First-principles data

Experiment gives Zn3CdO4 (alloy, P63mc) a band gap of 2.46 eV (film, near-band-edge luminescence). Within GW (G₀W₀@PBE), Zn$_{3}$CdO$_{4}$ (Amm2, No. 38) (under biaxial strain of +4.5% in the (001) plane) is found to have a calculated smallest valence-to-conduction band gap at the same k-point of 0.773 eV.
WNbS$_{4}$ (Cm, No. 8) was studied in SCAN, where its density of electronic states g(E) within roughly 0.2 eV on either side of the Fermi level equals 0.415 states/eV per atom.
Within PBE+D3(BJ), SnGe$_{2}$Si$_{3}$N$_{8}$ (Pm, No. 6) (+2% [001] uniaxial strain) is found to have an energy difference ΔE with respect to the unstrained lattice of 3.319 meV per atom and a uniaxial tensile stress (negative in compression) of 4.513 GPa.
Within DFT-PBE, GeHf$_{5}$N$_{8}$ (Pm, No. 6) is found to have a D$_{calc}$ of 8.191 g/cm³, a mean nearest-neighbour distance of 2.009 Å, an a-axis lattice constant of 8.106 Å, a length of lattice vector b of 3.504 Å, a length of lattice vector c of 8.596 Å and an angle β between the conventional lattice vectors a and c of 116.6 °.
Within optB88-vdW, PbZrTe$_{4}$ (Cmc2$_{1}$, No. 36) (with the lattice vectors of ZrGeTe$_{4}$) is found to have a calculated band-gap energy of 0.00 eV.
BiInCu$_{4}$ (P$\bar{6}$m2, No. 187) (at 12 GPa) was studied in TPSS, where its density of electronic states g(E) within roughly 0.2 eV on either side of the Fermi level equals 0.301 states/eV per atom.
Within HSE06@PBE, GeSi5 (P3m1) is found to have a calculated band-gap energy of 1.11 eV.
ScKSiO$_{4}$ (P6$_{3}$, No. 173) was studied in DFT-PBEsol, where its calculated smallest valence-to-conduction band gap at the same k-point equals 4.354 eV.
Within PET-OMat-S (machine-learned potential), ReSnS$_{2}$Se$_{2}$ (P3m1, No. 156) (remark: doubtful: it includes the strain energy of another functional's geometry) is found to have an E$_{f}$ of -0.06 eV per atom.
When unstrained AgI (cubic) is measured, the band gap is 2.8 eV. Within PBE+D3, tetragonal AgI (P4/nmm) (+3% biaxial strain in the (001) plane, other dimensions held) is found to have a calculated band-gap energy of 1.44 eV.
Within DFT-PBEsol, GaAlNAs (Pm, No. 6) is found to have an E$_{f}$ of -0.50 eV per atom.
Within DFT (LDA), Sc3BN4 (P3m1) is found to have a volume per atom of 12.0 Å³ per atom.
TiKSe$_{2}$ (R3m, No. 160) was studied in DFT (r2SCAN), where its magnetic moment equals 0.25 Bohr magnetons per atom.
CSiO4 (R-3m) (at 8 GPa) was studied in DFT-PBE, where its volume per atom equals 13.3 Å³ per atom.
Within PET-OMat-S (machine-learned potential), Al$_{2}$RhPt (P4/mmm, No. 123) (at 12 GPa) is found to have a volume per atom of 13.4 Å³ per atom.
Mo$_{4}$SSe$_{7}$ (Pm, No. 6) (under biaxial strain of -1.5% in the (001) plane) was studied in r2SCAN+D3(BJ), where its hole effective mass (harmonic mean over directions) equals 1.010 m_0, its energy difference ΔE with respect to the unstrained lattice equals 7.233 meV per atom and its average in-plane stress (tensile positive) equals -3.732 GPa.